We ran PET-OMat-S (machine-learned potential) on platinum germanide (Pt3Ge2) (Cmcm) and found that its mean atomic volume is 17 Å3/atom. As measured, Pt3Ge2 (Pnma) has a volume of 15.83 Å³/atom (diffraction). We ran hybrid DFT (HSE06) on GeO2 (germania) (Pna2_1) (+1% [100] uniaxial strain) and found that its calculated E_gap is 5.6 eV. Experimentally, unstrained GeO2 (rutile, P42/mnm) has a band gap of 4.68 eV (10 K, optical absorption). When Mn2CoSn intermetallic (F-43m) is calculated with DFT (r2SCAN), the cell parameter a is 6.204 Å, the density is 7.998 g/cm3, the average nearest-neighbor distance is 2.686 Å, the shortest bond length from Sn to its first coordination sphere is 2.686 Å and the distance from Sn to its farthest first-shell neighbor is 2.686 Å. In experiments on Mn2CoSn (F-43m), a = 6.059 Å (polycrystal, powder XRD). We ran DFT (PBEsol) on Ga2Al4AsSb5 (P3m1) and found that its lowest optical-branch frequency at the BZ center (negative for an imaginary mode) is 29.91 1/cm. We ran hybrid DFT (HSE06) on calcium magnesium phosphide (CaMg2P2) (P-3m1) (-2.4% [0001] uniaxial strain) and found that its calculated E_gap is 1.9 eV. When BeZn2CdSeTe3 (Pm) (P = 8 GPa) is calculated with HLE16, the calculated E_gap is 2.2 eV. We ran r²SCAN+rVV10 on α-Ti (P63/mmc) and found that its D(E) averaged from about 0.2 eV below to about 0.2 eV above EF is 0.920 states/eV per atom and its average Fermi velocity is 3.147 10⁵ m/s. When Ti3STe5 (P3m1) is calculated with DFT-LDA, the mean atomic volume is 24 Å3/atom. We ran HISS on NiAuAgIn2 intermetallic (P3m1) and found that its calculated E_gap is 0.0 eV. We ran mBEEF on BeHg3TeS3 (R3m) (-0.8% [1-100] uniaxial strain) and found that its calculated minimum direct band gap is 0.889 eV. We ran PET-OMat-S (machine-learned potential) on FePdPt2 (P4/mmm) and found that its formation energy from the elements is -0.2 eV atom⁻¹. When Zn3CdSSe2Te (P1) (+0.8% [001] uniaxial strain) is calculated with DFT (r2SCAN), the distance from Zn to its farthest first-shell neighbor is 2.619 Å and the mean transverse strain ε_trans is -0.240 %. We ran PET-OMAD-S (machine-learned potential) on strontium yttrium silver selenide (SrYAgSe3) (Cmcm) (remark: without LO-TO splitting) and found that its highest Γ-point phonon frequency is 192 1/cm. When delafossite PdCoO2 (R-3m) (+1.5% uniaxial strain along [1-100]) is calculated with DFT (r2SCAN), the mean atomic volume is 10 Å3/atom. When CsRbCa2As2 (P4mm) (on the lattice of CsRbCa2P2) is calculated with RS-DDH, the calculated E_gap is 2.4 eV. We ran DFT (r2SCAN) on YHfIr2Al intermetallic (I-4m2) (lattice fixed to that of YTiIr2Al) (remark: without LO-TO splitting) and found that its highest Γ-point phonon frequency is 363 1/cm. We ran DFT (r2SCAN) on VW2 (I4/mmm) and found that its phonon contribution to the basal-plane electrical resistivity at 300 K is 4.612 μΩ-cm, its ρph(300 K) along c is 4.966 μΩ-cm, its λe-ph is 0.226 and its electron mean free path λ (300 K) is 19.88 nm. We ran DFT (r2SCAN) on WMo2Al (Ama2) and found that its bulk resistivity at room temperature is 24 μΩ-cm. When silver gold telluride (AgAuTe2) (C2/m) is calculated with vdW-DF, the mean atomic volume is 31 Å3/atom. When MgGa2Se3Te (P1) (uniaxial [010] strain of +1.5%, laterally clamped) is calculated with DD-RSH-CAM, the calculated E_gap is 2.9 eV. We ran hybrid DFT (HSE06) on CdY2SiO6 (R-3) (on the lattice of CdLa2SiO6) and found that its calculated E_gap is 4.7 eV. We ran DFT (PBEsol) on cesium rubidium bromide (CsRbBr4) (C2/m) and found that its orientationally averaged electronic relative permittivity εr,∞ is 3.851 and its isotropically averaged refractive index n(λ → ∞) is 1.962. When CdGa3 intermetallic (P4/mmm) is calculated with PET-OMAD-S (machine-learned potential), the formation energy from the elements is 0.0 eV atom⁻¹. When CsCl-type cobalt monosilicide (Pm-3m) is calculated with HSE12s, the D(E) averaged from about 0.2 eV below to about 0.2 eV above EF is 0.117 states/eV per atom, the spin polarisation of the electronic states near the Fermi level is 37.19 % and the maximum atom-resolved spin moment is 1.194 μB.